Simulation summary

formula; symmetry; method; remark; formation energy [eV/atom]; measured
InGaAl2O6; R3; SevenNet-l3i5+D3(BJ) (machine-learned potential); -; -2.40; -
cubic Ru3Sb; Pm-3m, #221; RPBE; doubtful: it includes the strain energy of another functional's geometry; 0.40; -
GaAlInH9; P3m1; GGA-PBE; -; 0.23; -
rhombohedral KPd2O3; R-3m, #166; SCAN; doubtful: it includes the strain energy of another functional's geometry; -1.01; -
rhombohedral Zr3C2; R-3c, #167; vdW-DF-C09; doubtful: it includes the strain energy of another functional's geometry; -0.75; -
Lu4SO5; C2; r²SCAN; -; -3.49; -
triclinic ordered Na5InSe1.5S2.5; P1, #1; MACE-MPA-0 (machine-learned potential); -; -1.02; -
GaN; -; PET-MAD-S 1.6 (machine-learned potential); -; -0.68; formation enthalpy -100 kJ/mol